Computed values

LaSbTe [P4/nmm, No. 129], (110) plane strained biaxially by +1.6%, remaining dimensions unchanged / DFT-PBE / theoretical energy gap 0.00 eV
Li₈SiGeO₈ [Amm2, No. 38], uniaxial strain ε = -0.5% along [010] / DFT-HSE06 / theoretical energy gap 6.35 eV
ZrTiSe4 [P-4m2], at 4.5 GPa / optB86b-vdW / theoretical energy gap 0.00 eV
CsCl-type ZrZn / optB88-vdW / theoretical energy gap 0.00 eV
Ga₃PAs₂ [P3m1, No. 156], sheared by +3.38% between the [11̄00] and [0001] axes / HSE06@PBE / theoretical energy gap 1.52 eV
InGaPAs [P3m1], at 1 GPa / HSE06+D3(BJ) / theoretical energy gap 0.73 eV
B20 RuSi / DFT-HSE06 (remark: doubtful: the step to a band edge, which was taken from another method's bands, may not hold here) / theoretical energy gap 0.64 eV [experimental value: band gap = 0.31 eV (activated resistivity)]
BaSrTi2O6 [Amm2], +2.4% biaxial strain in the (001) plane / WC / theoretical energy gap 2.02 eV [experimental value: Ba0.5Sr0.5TiO3 (alloy, Pm-3m): optical gap = 3.2 eV (film, spin-coated at 8000 rpm on Si(100), annealed 850 C, reflectance Tauc plot)]
Sb₂Te₂S [R3m, No. 160] / PBE+D3(BJ) / theoretical energy gap 0.38 eV
Ga₄SeS₃ [P3m1, No. 156] / PBE+D3(BJ) / theoretical energy gap 1.33 eV
TaMo₅ [Cmmm, No. 65] / DFT (LDA) / theoretical energy gap 0.00 eV
IrSn₂ [Fm3̄m, No. 225], at p = 4 GPa / DFT-PBEsol / theoretical energy gap 0.00 eV [experimental value: IrSn2 (Fm-3m) at ambient pressure: band gap = 0 eV (a metal, no gap)]
wurtzite BP [P63mc] / DFT-HSE06 / theoretical energy gap 1.79 eV [experimental value: BP (sphalerite): band gap = 2.1 eV (298 K, approximate)]
ReSSe [P3m1], on the lattice of WSSe / DFT-PBEsol / theoretical energy gap 0.00 eV [experimental value: unstrained ReSSe (alloy, P-1): optical gap = 1.39 eV (exciton peak in optical absorption)]
HfNbCN [P4/mmm, No. 123] / LDA+SOC / theoretical energy gap 0.00 eV
BiSb₅Te₆ [P3m1, No. 156] / PBEsol+D3(BJ) (remark: doubtful: the gap is so narrow that the bands may be crossed or inverted) / theoretical energy gap 0.02 eV
PbSi₅C₆ [P3m1, No. 156] / DFT-HSE06 / theoretical energy gap 0.81 eV
cubic CsPbF₃ / DFT-PBEsol / theoretical energy gap 2.85 eV
AlB₃N₄ [P4̄3m, No. 215], uniaxial strain ε = +4.5% along [111] / HSE06@PBE / theoretical energy gap 4.84 eV
B₄N₃As [Pmm2, No. 25], using the B₄N₃P cell parameters / DFT-HSE06 (remark: doubtful: the step to a band edge, which was taken from another method's bands, may not hold here) / theoretical energy gap 0.96 eV
Si₂GeO₆ [C2, No. 5] / DFT-r2SCAN / theoretical energy gap 5.31 eV
SrGdCuO₄ [I4mm, No. 107] / PW91+U / theoretical energy gap 0.00 eV
InB₂AlP₄ [Amm2, No. 38], uniaxial strain ε = +1% along [001] / AM05 / theoretical energy gap 0.26 eV
Si2N2O [Cmc21], -1.5% biaxial strain in the (010) plane / PBE0@PBE / theoretical energy gap 7.53 eV
MoAs [I4₁md, No. 109], using the TaAs cell parameters / DFT-HSE06 / theoretical energy gap 0.00 eV
SnPtSe₄, two-dimensional crystal / HSE03 / theoretical energy gap 1.42 eV
BiSbTe₃ [R3m, No. 160], uniaxial strain ε = +0.75% along [11̄00] / DFT (LDA) (remark: doubtful: the gap is so narrow that the bands may be crossed or inverted) / theoretical energy gap 0.03 eV
BaSrHf₂O₆ [P4/mmm, No. 123] / HSE06@PBE / theoretical energy gap 5.46 eV
PtAg₃ [Cmmm, No. 65] / DFT-PBEsol / theoretical energy gap 0.00 eV
TiTaSi₂ [Immm, No. 71], +1% (010) biaxial strain / DFT-PBE / theoretical energy gap 0.00 eV
Cd₂SeTe [P3m1, No. 156], +1.6% (0001) biaxial strain / DFT-PBE / theoretical energy gap 0.20 eV
ZrMoO₅ [Pm, No. 6], +1% (010) biaxial strain / revPBE / theoretical energy gap 0.92 eV